First-principles data

According to MACE-MPA-0 (machine-learned potential), TaPd4 (I4/m) has a bulk modulus of 191 GPa.
According to OFR2, PdSn3 (Cmce) has a calculated band gap of 0.00 eV.
According to DFT (PBEsol), Y2ScInSb4 (I-4m2) has a calculated band gap of 0.00 eV.
At the DFT (PBEsol) level, HfTi2SiO8 (Pmmn) shows an onset of strong absorption (10 per μm) of 2.830 eV, a reflectance at 589 nm of 21.13 %, a refractive index at 589 nm of 2.702, an extinction coefficient at 589 nm of 0.005, a refractive index at 193 nm of 2.242 and an extinction coefficient at 193 nm of 1.212.
At the r²SCAN+D3(BJ) level, Hf2Zr2NbS10 (P3m1) (at 1.5 gigapascals) shows a calculated band gap of 0.00 eV.
According to DFT (PBEsol), PdCo7Ge4 (P-3m1) has a density of states within about 0.4 eV of the Fermi level of 1.113 states/eV per atom.
According to rVV10, NbMn2Te6 (C2/m) has a volume of 26.6 Å³/atom.
According to DD-PBE0, Ta2Co2AlSb (I-42d) has a calculated smallest direct gap of 1.099 eV.
According to HSE06 hybrid DFT, CuBGe4N4 (P-43m) has a density of 2.596 g/cm³.
At the PET-OMAD-S (machine-learned potential) level, Nb4Zn3 (P6/mmm) (in the unit cell of Nb4Al3) shows a bulk modulus of 130 GPa.
At the B1WC level, zircon-type scandium vanadate (I41/amd) (+3% isotropic strain within the (110) plane) shows a calculated band gap of 3.97 eV. As measured, unstrained ScVO4 (I41/amd) has an optical gap of 3.49 eV (77 K, lowest band of the luminescence excitation spectrum).
At the HSE06 hybrid DFT level, CoPd2PtTe6 (R-3) (at 2 GPa) (remark: doubtful) shows a density of states within about 0.2 eV of the Fermi level of 0.335 states/eV per atom.
At the HSEsol level, a freestanding sheet of ordered SnS1.5Se0.5 shows a calculated smallest direct gap of 1.947 eV.
According to DD-RSH-CAM, uranyl fluoride (R-3m) has a calculated smallest direct gap of 8.723 eV.
At the r²SCAN+SOC level, Sc2Y2GaAs5 (R-3m) (remark: doubtful: it includes the strain energy of another functional's geometry) shows a formation energy of -1.29 eV/atom.
At the DFT (PBEsol) level, HfTiSi (P4/nmm) shows a formation energy of -0.79 eV/atom.
At the DFT (PBEsol) level, SrPdP2O6 (R3) (remark: doubtful) shows a mean electronic relative permittivity of 3.376 and a long-wavelength refractive index (mean over directions) of 1.837.
At the DFT (PBEsol) level, V4FeZn (P4/mmm) shows a magnetic moment of 0.01 μB/atom.
At the AM05 level, Mg3Zn3S4Te2 (P3m1) shows a volume of 24.1 Å³/atom.
At the PBEsol+SOC level, FeTi2Si2 (P4/mbm) shows a density of states within about 0.2 eV of the Fermi level of 0.618 states/eV per atom, a largest spin moment on one atom of 0.935 μB and a largest orbital moment on one atom, in size of 0.016 μB.
At the DFT (PBEsol) level, Ba2UCoS6 (Fm-3m) shows a density of states within about 0.2 eV of the Fermi level of 0.831 states/eV per atom, a spin polarisation near the Fermi level of 96.73 %, a shear modulus (Hill average) of 26.02 GPa, a Young's modulus (Hill average) of 70.63 GPa, an elastic constant C11 of 110.1 GPa and an elastic constant C12 of 68.68 GPa.
At the PBEsol+D3(BJ) level, C22H12Te4 (P-1) (remark: doubtful: it includes the strain energy of another functional's geometry) shows a formation energy of 0.21 eV/atom.
At the SevenNet-l3i5 (machine-learned potential) level, Zr6IrSe2 (P-62m) shows a shear modulus (Hill average) of 34.46 GPa, a Young's modulus (Hill average) of 94.41 GPa, an elastic constant C11 of 158.9 GPa, an elastic constant C12 of 103.3 GPa, an elastic constant C13 of 104.7 GPa and an elastic constant C33 of 147.1 GPa.
According to DFT-LDA, PdP2 (Pa-3) has a volume of 15.1 Å³/atom.